{"compound": "MgHfO3", "space_group": "P4mm", "method": "WC", "calculated direct band gap [eV]": 2.398}
{"compound": "AlGaPAs", "space_group": "P3m1, #156", "system": "ε_biax = +3% in the (0001) plane", "method": "HSE06", "calculated direct band gap [eV]": 1.546, "harmonic mean of the directional hole effective masses [mₑ]": 0.329}
{"compound": "AlFeMnW", "space_group": "F-43m, #216", "method": "HSE06", "remark": "doubtful", "calculated direct band gap [eV]": 0.561}
{"compound": "Pb₄H₈N₂S₂", "space_group": "C2/c, #15", "system": "keeping the Sn₄H₈N₂S₂ lattice", "method": "PBE0", "calculated direct band gap [eV]": 3.067}
{"compound": "Pt₂TiSe₃Te₃", "space_group": "P31m, #157", "system": "+2.4% biaxial strain parallel to (0001), zero out-of-plane strain", "method": "r2SCAN-L", "calculated direct band gap [eV]": 0.242}
{"compound": "TiLi₂K₂Se₄", "space_group": "C222, #21", "method": "r2SCAN", "calculated direct band gap [eV]": 2.066}
{"compound": "zinc orthovanadate", "space_group": "R-3m, #166", "system": "ε_biax = +1% in the (0001) plane", "measured": "unstrained Zn3V2O8 (Cmce): band gap = 2.96 eV (powder, UV-vis absorption edge with integrating sphere)", "method": "HSE06", "calculated direct band gap [eV]": 4.670, "elastic strain energy [meV atom⁻¹]": 1.423, "mean biaxial stress (tension positive) [GPa]": 2.033}
{"compound": "ZrS2", "space_group": "Fd-3m", "method": "HSE06", "calculated direct band gap [eV]": 1.264}
{"compound": "ScGe₂SbTe₅", "space_group": "P3m1, #156", "system": "at a pressure of 3 GPa", "method": "rev-vdW-DF2", "calculated direct band gap [eV]": 0.241}
{"compound": "AlAsSSe3", "space_group": "P1", "system": "+1.6% uniaxial strain along [010]", "method": "QSGW", "calculated direct band gap [eV]": 3.073}
{"compound": "TiHfS₄", "space_group": "C2/m, #12", "method": "rev-vdW-DF2", "calculated direct band gap [eV]": 0.223}
{"compound": "hexagonal diamond silicon", "system": "-3.6% biaxial strain parallel to (11-20), zero out-of-plane strain", "measured": "unstrained Si (Fd-3m): smallest direct gap = 3.4 eV (300 K)", "method": "HSE06", "calculated direct band gap [eV]": 1.475}
{"compound": "C2H10N2O5", "space_group": "P21212", "method": "vdW-DF2", "calculated direct band gap [eV]": 3.410}
{"compound": "C₁₂H₁₈Cd₂Cl₄N₆Se₂", "space_group": "P-1, #2", "method": "B1WC", "calculated direct band gap [eV]": 3.780}
{"compound": "C₄H₆N₆O₃", "space_group": "C2/c, #15", "method": "r2SCAN+rVV10", "calculated direct band gap [eV]": 2.469}
{"compound": "C₆H₆AlIO₂", "space_group": "P-1, #2", "method": "r2SCAN+D3(BJ)", "remark": "doubtful: the cell isn't fully relaxed", "calculated direct band gap [eV]": 3.377}